Calculated properties

LDA gives Ge2O3 [R-3] a volume of 12.8 Å³/atom.
r²SCAN+rVV10 predicts that Ga2Al3P3As2 [R3m] (+0.5% biaxial strain in the (0001) plane) has a volume of 21.4 Å³/atom.
PET-OMAD-S (machine-learned potential) gives Mo2RhPt [Pmmm] a volume of 14.6 Å³/atom.
PBE0 predicts that orthorhombic Cs$_{2}$Li$_{2}$MgZnS$_{4}$ [C222, orthorhombic] has a volume of 24.1 Å³/atom.
TM predicts that tetragonal YLuV$_{2}$Se$_{8}$ [I-4, tetragonal] has a volume of 24.3 Å³/atom.
r2SCAN predicts that In4BPAs4 [Imm2] has a volume of 24.6 Å³/atom.
BEEF-vdW predicts that YNi3Cu2 [P6/mmm] has a volume of 14.3 Å³/atom.
r²SCAN+SOC gives hexagonal Mg$_{3}$AgGa$_{2}$Al$_{3}$ [P-62m, hexagonal] a volume of 18.3 Å³/atom.
r2SCAN gives triclinic MgGa$_{2}$Se$_{2}$Te$_{2}$ [P1, triclinic] a volume of 29.1 Å³/atom.
HSE06+D3(BJ) predicts that 1T-VS$_{2}$ (uniaxial strain ∥ [11-20]: -1.2%) has a volume of 16.4 Å³/atom.
HSE06 predicts that trigonal PtAu [P-3m1, trigonal] has a volume of 16.3 Å³/atom.
r²SCAN-L gives NaICl6 [R-3] a volume of 27.0 Å³/atom.
PET-OMat-S (machine-learned potential) gives orthorhombic Mg$_{2}$Rh$_{3}$In [Cmmm, orthorhombic] (uniaxial strain ∥ [100]: -1.5%) a volume of 15.7 Å³/atom.
BEEF-vdW gives Sc3S4 [I4/mmm] (+0.8% biaxial strain in the (100) plane) a volume of 20.2 Å³/atom.
PET-OMAD-S (machine-learned potential) predicts that hexagonal RhIn [P6$_{3}$/mmc, hexagonal] has a volume of 18.8 Å³/atom. Experiment gives RhIn (Pm-3m) a volume of 16.32 Å³/atom (diffraction).
MACE-MPA-0 (machine-learned potential) predicts that rhombohedral RbCrF$_{6}$ [R-3, rhombohedral] (remark: doubtful) has a volume of 19.3 Å³/atom.
PBEsol predicts that β-TaNO (+0.8% equibiaxial strain in (010)) has a volume of 10.7 Å³/atom. When unstrained TaNO (P21/c) is measured, the volume is 10.76 Å³/atom (diffraction).
SevenNet-l3i5 (machine-learned potential) gives monoclinic Ca$_{5}$NbO$_{6}$ [C2/m, monoclinic] a volume of 13.5 Å³/atom.
PET-MAD-S 1.6 (machine-learned potential) predicts that alpha-V$_{2}$O$_{5}$ [Pmmn, orthorhombic] has a volume of 13.0 Å³/atom. Experimentally, it has a volume of 12.91 Å³/atom (diffraction).
r²SCAN+rVV10 predicts that Cu3BiSe4 [I-42m] has a volume of 23.0 Å³/atom.
SCAN+rVV10 predicts that orthorhombic Ga$_{2}$S$_{3}$ [Imm2, orthorhombic] (+0.5% equibiaxial strain in (001)) has a volume of 21.4 Å³/atom. Experiment gives unstrained Ga2S3 (Cc) a volume of 21.34 Å³/atom (294 K, diffraction).
r2SCAN gives triclinic InGaTeS$_{5}$ [P1, triclinic] a volume of 27.9 Å³/atom.
HSE06 gives tetragonal ordered Mg$_{0.5}$Zn$_{0.5}$Hf [P4mm, tetragonal] a volume of 20.4 Å³/atom.
rSCAN predicts that rhombohedral LaCu [R-3m, rhombohedral] has a volume of 26.2 Å³/atom.